Computed values

Q: What does PBE give for L12 NiAu3?
A: The volume is 16 Å³/atom.

Task: estimate the PBEsol result for Bi2HfSrSb4 (P4/mmm, No. 123) (+1% (001) biaxial strain).
Answer: mean in-plane stress, positive in tension 0.206 GPa

Task: estimate the LAK result for AlTiY2O6 (Fm-3m, No. 225).
Answer: density of states within about 0.2 eV of the Fermi level 0.404 states/eV per atom, spin polarisation near the Fermi level 79.10 % and largest spin moment on one atom 0.548 μB

Q: What does PBEsol give for Ge3Si11 (Imm2, No. 44) (under 3 GPa)?
A: The hole mass (harmonic mean over directions) is 0.197 m_e.

Task: estimate the PBE result for Sr3TiRu2O9 (Cmmm) (+2.25% uniaxial strain along [100], other dimensions held).
Answer: mean distance to the nearest neighbour 2.142 Å, shortest distance from Ru to its first shell of neighbours 1.982 Å and longest distance from Ru to its first shell of neighbours 2.011 Å

Q: What does PBE+SOC give for FePd (Pm-3m, No. 221) (remark: not the ground state)?
A: The density of states within about 0.2 eV of the Fermi level is 1.468 states/eV per atom and the largest spin moment on one atom is 3.090 μB.
As measured, FePd (CuAuI type, P4/mmm) has an ordered moment of 2.85 μB (for Fe).

Q: What does PBEsol give for rutile-type zirconia?
A: The volume is 13 Å³/atom.
As measured, ZrO2 (P21/c) has a volume of 11.70 Å³/atom (diffraction).

Task: estimate the PBE result for ZnMnO2 (Pmc21, No. 26) (-2% (001) biaxial strain).
Answer: largest spin moment on one atom 4.362 μB, energy relative to the unstrained cell 5.300 meV/atom and mean in-plane stress, positive in tension -3.115 GPa

Q: What does PBEsol give for InScLa2O6 (P21/c, No. 14)?
A: The bulk modulus is 161 GPa.

Q: What does PET-OMAD-S (machine-learned potential) give for CSi2 (P3m1, No. 156)?
A: The volume is 13 Å³/atom.

Q: What does PET-OMat-S (machine-learned potential) give for Ta6BSi2 (P-62m, No. 189)?
A: The lowest optical phonon at the zone centre (negative if imaginary) is 69.55 cm⁻¹.

Task: estimate the PBE+U result for VZn2As2O9 (I4cm, No. 108).
Answer: magnetic moment 0.0 μB/atom

Q: What does LDA give for AlB2N3 (Cm) (at 3 GPa)?
A: The calculated band gap is 2.9 eV.

Q: What does PBE+U give for cubic CdMn7O12?
A: The formation energy is -1.9 eV/atom.

Q: What does HSE06 give for an isolated sheet of BiSbI6?
A: The calculated band gap is 2.9 eV.

Q: What does PBE give for ZnCdS2 (R3m, No. 160)?
A: The volume is 23 Å³/atom.

Q: What does r2SCAN give for Si8C5Ge3 (Cm, No. 8) (-1.2% [001] uniaxial strain)?
A: The lattice constant a is 22.89 Å, the lattice constant b is 3.346 Å, the lattice constant c is 5.881 Å, the density is 3.828 g/cm³, the mean distance to the nearest neighbour is 1.986 Å and the shortest distance from Ge to its first shell of neighbours is 2.238 Å.

Task: estimate the PBE result for B2 nickel monoaluminide (+1% [110] uniaxial strain).
Answer: density of states within about 0.2 eV of the Fermi level 0.429 states/eV per atom, mean Fermi velocity 6.871 10⁵ m/s, energy relative to the unstrained cell 0.835 meV/atom and uniaxial stress, positive in tension 2.283 GPa

Task: estimate the LDA result for MnP-type nickel monosilicide (Pnma, No. 62).
Answer: volume 12 Å³/atom
In the lab, it shows a volume of 12.15 Å³/atom (diffraction).

Q: What does vdW-DF2 give for Zn3As2O8 (C2/c, No. 15)?
A: The hole mass (harmonic mean over directions) is 5.385 m_e.

Q: What does LDA give for InSi2VO8 (I-4m2, No. 119)?
A: The calculated smallest direct gap is 1.200 eV.

Q: What does LDA give for Co4NbTi (F-43m, No. 216)?
A: The lattice constant a is 6.532 Å, the density is 8.973 g/cm³ and the mean distance to the nearest neighbour is 2.434 Å.

Q: What does MACE-MPA-0 (machine-learned potential) give for Fe5Mn3 (Cmm2, No. 35) (remark: without LO-TO splitting)?
A: The highest zone-center phonon is 242 cm-1.

Task: estimate the r2SCAN result for an isolated sheet of TiHfSe2Te2 (remark: doubtful).
Answer: work function 5.0 eV